First-principles data

Fe3Ge (space group Pm-3m) was studied in DFT-PBEsol, where its lattice constant a equals 3.597 Å, its ρ equals 8.568 g/cm3, its mean NN distance equals 2.544 Å and its minimum atomic pair distance r_min equals 2.544 Å. Measurements on it find a = 3.66 Å (cubic L1_2 (ε1)).
Lanthanum substituting for strontium in trigonal SrGaGeH (space group P3m1) (1 in 9) was studied in DFT-PBEsol, where its lattice constant a equals 4.231 Å, its cell parameter along the c axis equals 4.790 Å, its ⟨dNN⟩ (dopant site, 3-fold coordination) equals 2.396 Å and its change in cell volume per atom equals -1.065 %.
rhombohedral ordered AlP₀.₅As₀.₅ (space group R3m) (under +4.5% of biaxial strain in the (0001) plane ({111} on the underlying cubic axes)) was studied in DFT-PBEsol, where its lattice constant a equals 4.119 Å and its cell parameter along the c axis equals 18.87 Å.
Br substituting for S (next to 3 V) in WVS4 (space group P-6m2) (6.25% Br) was studied in PBE+D3(BJ), where its lattice constant a equals 3.150 Å, its cell parameter along the c axis equals 11.99 Å, its ⟨dNN⟩ (dopant site, 3-fold coordination) equals 2.538 Å and its change in cell volume per atom equals 1.526 %.
Aluminum substituting for zinc (site 2 of 2) in orthorhombic ordered Mg₀.₄Zn₀.₆O (space group Imm2) (1 in 9) was studied in DFT-PBEsol, where its lattice constant a equals 3.235 Å, its unit-cell parameter b equals 16.12 Å, its cell parameter along the c axis equals 4.548 Å, its ⟨dNN⟩ (dopant site, 4-fold coordination) equals 1.804 Å and its change in cell volume per atom equals 0.001 %.
Indium substituting for tin in 2H-tin(IV) sulfide (1 in 9) was studied in PBE+D3(BJ), where its lattice constant a equals 3.692 Å, its cell parameter along the c axis equals 5.599 Å, its ⟨dNN⟩ (dopant site, 6-fold coordination) equals 2.626 Å and its change in cell volume per atom equals -2.126 %.
monoclinic Ni₃Al₄ (space group C2/m) was studied in DFT-PBEsol, where its lattice constant a equals 8.648 Å, its unit-cell parameter b equals 3.277 Å, its cell parameter along the c axis equals 6.125 Å and its angle between the a and c axes of the conventional cell equals 95.12 °.
Tungsten substituting for tantalum in rhombohedral TaNb₃C₃ (space group R3m) (1 in 4) was studied in DFT-PBE, where its lattice constant a equals 3.135 Å, its cell parameter along the c axis equals 30.65 Å, its ⟨dNN⟩ (dopant site, 3-fold coordination) equals 2.098 Å and its change in cell volume per atom equals -0.644 %.
hexagonal Mg₂Sc (space group P6₃/mmc) was studied in DFT-r2SCAN, where its lattice constant a equals 3.238 Å, its cell parameter along the c axis equals 15.64 Å, its ρ equals 2.187 g/cm3, its mean NN distance equals 3.202 Å and its minimum atomic pair distance r_min equals 3.196 Å.
Within DFT-PBEsol, tetragonal TeSe (space group P4/mmm) is found to have a lattice constant a of 4.118 Å, a cell parameter along the c axis of 3.119 Å, a ρ of 6.485 g/cm3, a mean NN distance of 2.912 Å and a minimum atomic pair distance r_min of 2.912 Å.
Within r2SCAN+D3(BJ), monoclinic HgPSe₃ (space group C2/c) is found to have a lattice constant a of 6.573 Å, a unit-cell parameter b of 11.45 Å, a cell parameter along the c axis of 13.69 Å, a ρ of 6.104 g/cm3, a mean NN distance of 2.267 Å and an angle between the a and c axes of the conventional cell of 98.28 °. Experiment gives it a = 6.545, b = 11.377, c = 13.61 Å (X-ray diffraction, on the paper's own axes) and a density of 6.05 g/cm³ (monoclinic, directly measured, not X-ray).
Within DFT-PBE, Ag substituting for Cd in CdSiN2 (space group R3m) (1 in 7) is found to have a lattice constant a of 3.129 Å, a cell parameter along the c axis of 17.51 Å, a ⟨dNN⟩ (dopant site, 4-fold coordination) of 2.235 Å and a change in cell volume per atom of -1.432 %.
monoclinic Ge₂BiSbTe₅ (space group Cm) was studied in DFT-r2SCAN, where its lattice constant a equals 13.89 Å, its unit-cell parameter b equals 6.131 Å, its cell parameter along the c axis equals 9.782 Å, its ρ equals 6.241 g/cm3, its mean NN distance equals 2.812 Å and its angle between the a and c axes of the conventional cell equals 134.6 °.
Bismuth substituting for tellurium in wurtzite zinc telluride (space group P6₃mc) (1 in 18) was studied in DFT-PBEsol, where its lattice constant a equals 4.268 Å, its cell parameter along the c axis equals 7.055 Å, its ⟨dNN⟩ (dopant site, 4-fold coordination) equals 2.635 Å and its change in cell volume per atom equals 0.291 %.
Within PBE+D3(BJ), antimony substituting for selenium (site 1 of 3) in trigonal ordered GaSe₀.₇₅S₀.₂₅ (space group P3m1) (under +2% of biaxial strain in the (0001) plane, 1 in 12) is found to have a lattice constant a of 3.812 Å, a cell parameter along the c axis of 15.51 Å, a ⟨dNN⟩ (dopant site, 3-fold coordination) of 2.604 Å and a change in cell volume per atom of -0.237 %.
trigonal In₃GaTeSe₃ (space group P3m1) was studied in PBE+D3(BJ), where its lattice constant a equals 4.045 Å and its cell parameter along the c axis equals 16.60 Å.
Lead substituting for indium (site 1 of 2) in trigonal InGa₂N₃ (space group P3m1) (1 in 6) was studied in DFT (LDA), where its lattice constant a equals 3.263 Å, its cell parameter along the c axis equals 16.23 Å, its ⟨dNN⟩ (dopant site, 4-fold coordination) equals 2.162 Å and its change in cell volume per atom equals 1.028 %.
Within DFT-PBE, trigonal HgCd₂S₂Se (space group P3m1) is found to have a lattice constant a of 4.273 Å and a cell parameter along the c axis of 10.49 Å.
Within DFT-r2SCAN, In2Ga2PAs3 (space group R3m) is found to have a lattice constant a of 4.128 Å and a cell parameter along the c axis of 40.55 Å.
Within DFT-PBEsol, a (001)-oriented film of Ca₂CuO₃ (dicalcium cuprate) (about 12 Å thick) is found to have a lattice constant a of 3.236 Å, a unit-cell parameter b of 3.781 Å, a mean NN distance of 2.058 Å and a separation of the outermost nuclei along the surface normal of 9.927 Å.
Mo4Se5S3 (space group Cm) was studied in r2SCAN+D3(BJ), where its lattice constant a equals 26.21 Å, its unit-cell parameter b equals 3.251 Å and its cell parameter along the c axis equals 5.622 Å.
monoclinic BiTaSe₄ (space group Cm) was studied in PBE+D3(BJ), where its lattice constant a equals 12.43 Å, its unit-cell parameter b equals 3.624 Å, its cell parameter along the c axis equals 6.786 Å, its ρ equals 7.796 g/cm3, its mean NN distance equals 2.627 Å and its angle between the a and c axes of the conventional cell equals 100.5 °.
Within DFT-PBEsol, a (110)-oriented film of CoSi₂ (cobalt disilicide) (about 9 Å thick) is found to have a lattice constant a of 3.755 Å, a unit-cell parameter b of 5.311 Å, a mean NN distance of 2.287 Å and a separation of the outermost nuclei along the surface normal of 7.527 Å.
Within DFT-PBE, ZnMn2Se4 (space group I41/amd) is found to have a lattice constant a of 7.557 Å and a cell parameter along the c axis of 10.69 Å.
Within DFT-PBEsol, Ta2O5 (space group Pmmn) is found to have a lattice constant a of 3.838 Å, a unit-cell parameter b of 12.99 Å, a cell parameter along the c axis of 3.869 Å, a ρ of 7.606 g/cm3, a mean NN distance of 1.914 Å and an average distance from Ta to its 6 nearest neighbors of 1.989 Å. Experiment gives Ta2O5 (phase not stated) a density of 8.2 g/cm³ (printed as specific gravity).
Within rVV10, hexagonal MoPtTe₄ (space group P6̄m2) is found to have a lattice constant a of 3.717 Å and a cell parameter along the c axis of 13.52 Å.
tetragonal zirconium trialuminide was studied in DFT-r2SCAN, where its lattice constant a equals 4.000 Å and its cell parameter along the c axis equals 17.23 Å. Experimentally, it has a = 4.013, c = 17.32 Å (D0_23 type).
trigonal Ta₂N (ditantalum nitride) (space group P3̄m1) was studied in DFT-PBE, where its lattice constant a equals 3.104 Å, its cell parameter along the c axis equals 4.881 Å, its ρ equals 15.32 g/cm3, its mean NN distance equals 2.180 Å and its minimum atomic pair distance r_min equals 2.180 Å. As measured, it has a = 3.048, c = 4.918 Å (Mo2C type, pseudohexagonal). As measured, Ta2N (hexagonal) has a density of 15.8 g/cm³.
Within DFT-PBEsol, rhombohedral MgPbSSe (space group R3m) is found to have a lattice constant a of 3.983 Å and a cell parameter along the c axis of 19.98 Å.
Arsenic substituting for sulfur (next to 3 Ta) in hexagonal TaMoS₄ (space group P6̄m2) (2.78% As) was studied in PBE+D3(BJ), where its lattice constant a equals 3.227 Å, its cell parameter along the c axis equals 12.02 Å, its ⟨dNN⟩ (dopant site, 3-fold coordination) equals 2.612 Å and its change in cell volume per atom equals 0.215 %.
Within DFT-PBEsol, indium substituting for hafnium in tetragonal HfSnO₄ (space group P4̄2₁m) (1 in 4) is found to have a lattice constant a of 4.818 Å, a cell parameter along the c axis of 6.460 Å, a ⟨dNN⟩ (dopant site, 6-fold coordination) of 2.151 Å and a change in cell volume per atom of 1.090 %.
Within DFT-PBE, aluminum substituting for germanium (site 2 of 9) in triclinic ordered Si₀.₇₅Ge₂.₂₅N₄ (space group P1) (1 in 9) is found to have a lattice constant a of 5.896 Å, a unit-cell parameter b of 8.186 Å, a cell parameter along the c axis of 8.184 Å, a ⟨dNN⟩ (dopant site, 4-fold coordination) of 1.860 Å and a change in cell volume per atom of 0.243 %.